{"compound": "orthorhombic CaSiOSe2", "space_group": "P212121", "method": "DFT (PBEsol)", "lowest zone-center optical phonon frequency (negative if imaginary) [cm^-1]": 43.49}
{"compound": "CoGaGe", "space_group": "P4/nmm", "system": "+1.2% biaxial strain in the (001) plane", "method": "DFT (PBEsol)", "strain energy [meV per atom]": 2.800, "mean in-plane stress (negative in compression) [GPa]": 2.824}
{"compound": "Cs3Na6SbAs2O12", "space_group": "I222", "system": "+1.5% shear strain between [010] and [001]", "method": "hybrid DFT (HSE06)", "calculated VBM–CBM gap [eV]": 4.6}
{"compound": "cubic AgAu4Sn", "space_group": "F-43m", "method": "rMS-RPBEl", "atomic volume [A^3/atom]": 19}
{"compound": "cubic Sr2UNiO6", "space_group": "Fm-3m", "method": "DFT (r2SCAN)", "remark": "doubtful", "hole conductivity effective mass (directional harmonic mean) [m_e]": 1.555, "polycrystalline shear modulus in the Voigt-Reuss-Hill approximation [GPa]": 54.71, "Young's modulus (Voigt–Reuss–Hill average) [GPa]": 144.6, "elastic modulus C11 [GPa]": 220.6, "elastic modulus C12 [GPa]": 92.06, "elastic modulus C44 [GPa]": 49.12}
{"compound": "Cd2HgZnS4", "space_group": "Pm", "system": "+1.5% biaxial strain in the (001) plane", "method": "HSE06@PBE", "calculated Eg (direct) [eV]": 1.656}
{"compound": "orthorhombic Al3Sb2As", "space_group": "Cmcm", "system": "uniaxially strained by -1.2% along [001]", "method": "hybrid DFT (HSE06)", "average DOS within approximately ±0.4 eV of the Fermi level [states/eV per atom]": 0.228}
{"compound": "orthorhombic Mn2CoPt2Cu3", "space_group": "Amm2", "method": "DFT (r2SCAN)", "net magnetization [μB/atom]": 1.3}
{"compound": "tetragonal Sc5Pt4Li", "space_group": "P4/mmm", "system": "ε_biax = -1.6% in the (001) plane", "method": "DFT (r2SCAN)", "ε⊥ (normal to the (001) plane) [%]": 2.171}
{"compound": "trigonal Cd2ZnS2Te", "space_group": "P3m1", "method": "DFT (r2SCAN)", "lattice constant a [Å]": 4.184, "lattice constant c [Å]": 10.46, "density [g/cm³]": 5.046, "mean nearest-neighbor separation [Å]": 2.534, "shortest S nearest-neighbour distance [Å]": 2.493, "distance from S to its farthest first-shell neighbor [Å]": 2.559}
{"compound": "rhombohedral Mg2Cd2S3Se", "space_group": "R3m", "method": "DFT (PBEsol)", "hole conductivity effective mass (directional harmonic mean) [m_e]": 0.442, "polycrystalline shear modulus in the Voigt-Reuss-Hill approximation [GPa]": 17.12, "Young's modulus (Voigt–Reuss–Hill average) [GPa]": 46.69, "elastic modulus C11 [GPa]": 86.18, "elastic modulus C12 [GPa]": 45.71}
{"compound": "trigonal TaSn2S2Se4", "space_group": "P3m1", "method": "TASK", "average DOS within approximately ±0.2 eV of the Fermi level [states/eV per atom]": 0.247}
{"compound": "rhombohedral LiSc2BiO6", "space_group": "R3", "system": "R3-type order, 12% pairs of dissimilar atoms", "method": "hybrid DFT (HSE06)", "calculated VBM–CBM gap [eV]": 1.6}
{"compound": "triclinic Pb4Cd2O4BrCl3", "space_group": "P1", "system": "ε_biax = +0.75% in the (010) plane", "method": "rVV10", "CBM effective mass [m_e]": 0.50}
{"compound": "hexagonal WTa3Te8", "space_group": "P-6m2", "system": "at 8 GPa", "method": "optB88-vdW", "average DOS within approximately ±0.4 eV of the Fermi level [states/eV per atom]": 0.587}
{"compound": "FePt4Zn", "space_group": "P4/mmm", "method": "DFT (PBEsol)", "lowest zone-center optical phonon frequency (negative if imaginary) [cm^-1]": 59.27}
{"compound": "hexagonal Pt2Si3", "space_group": "P63/mmc", "system": "uniaxially strained by +0.5% along [11-20]", "method": "AM05", "average DOS within approximately ±0.2 eV of the Fermi level [states/eV per atom]": 0.294}
{"compound": "beta-W-type Nb3In", "system": "ε_biax = -2% in the (001) plane", "method": "DFT (LDA)", "average DOS within approximately ±0.2 eV of the Fermi level [states/eV per atom]": 1.471}
{"compound": "hexagonal Ti6RuGa2", "space_group": "P-62m", "method": "MACE-MPA-0 (machine-learned potential)", "elastic modulus C44 [GPa]": 60.05, "ν_VRH": 0.341, "polycrystalline longitudinal sound velocity [km/s]": 5.353, "polycrystalline shear wave velocity [km/s]": 2.630, "elastic Debye temperature θD [K]": 347.6}
{"compound": "orthorhombic In2AsP", "space_group": "Pmn21", "method": "DFT (r2SCAN)", "atomic volume [A^3/atom]": 27}
{"compound": "orthorhombic Y3Ni4Ge4", "space_group": "Immm", "method": "r2SCAN+rVV10", "E_form [eV per atom]": -0.8}
{"compound": "rhombohedral Ta2Co3Ag2", "space_group": "R3m", "method": "DFT (r2SCAN)", "net magnetization [μB/atom]": 0.7}
{"compound": "orthorhombic VAu2", "space_group": "Cmcm", "system": "ε_biax = -1% in the (001) plane", "method": "DFT (PBEsol)", "atomic volume [A^3/atom]": 16, "experimental value": "unstrained VAu2 (Cmcm): volume 15.93 Å³/atom (diffraction)"}
{"compound": "YNiIn", "space_group": "Pnma", "method": "MS0", "remark": "doubtful: it includes the strain energy of another functional's geometry", "E_form [eV per atom]": -0.5}
{"compound": "Sr4RhAg3", "space_group": "R-3m", "method": "DFT (PBEsol)", "elastic modulus C33 [GPa]": 66.74, "elastic modulus C44 [GPa]": 16.82, "ν_VRH": 0.305, "polycrystalline longitudinal sound velocity [km/s]": 3.170, "polycrystalline shear wave velocity [km/s]": 1.680, "elastic Debye temperature θD [K]": 187.2}
{"compound": "cubic Mn6FeGaN2", "space_group": "Fm-3m", "method": "DFT (PBEsol)", "lattice constant a [Å]": 7.346, "density [g/cm³]": 8.098, "mean nearest-neighbor separation [Å]": 1.989}
{"compound": "cubic TaCoPtAl", "space_group": "F-43m", "method": "SCAN", "R(589 nm) [%]": 43.08, "optical constant n at 589 nm": 4.185, "extinction coefficient k at 589 nm": 1.589, "optical constant n at 193 nm": 2.210, "extinction coefficient k at 193 nm": 2.227}
{"compound": "orthorhombic Sc2CoNiZn2", "space_group": "Pmna", "method": "vdW-DF3-opt2", "calculated VBM–CBM gap [eV]": 0.0}
{"compound": "tetragonal Cs2CuAuCl2Br4", "space_group": "I4/mmm", "system": "uniaxially strained by -3% along [100]", "method": "TASK", "remark": "doubtful", "hole conductivity effective mass (directional harmonic mean) [m_e]": 0.410}
{"compound": "trigonal CuS", "space_group": "P3m1", "method": "DFT (r2SCAN)", "average DOS within approximately ±0.4 eV of the Fermi level [states/eV per atom]": 0.781}
{"compound": "Co2NiGa", "space_group": "P4/mmm", "method": "hybrid DFT (HSE06)", "E_form [eV per atom]": -0.3}
{"compound": "monoclinic Y6As2SbBi3", "space_group": "C2/m", "system": "uniaxially strained by -4.5% along [100]", "method": "WC", "average DOS within approximately ±0.4 eV of the Fermi level [states/eV per atom]": 0.178}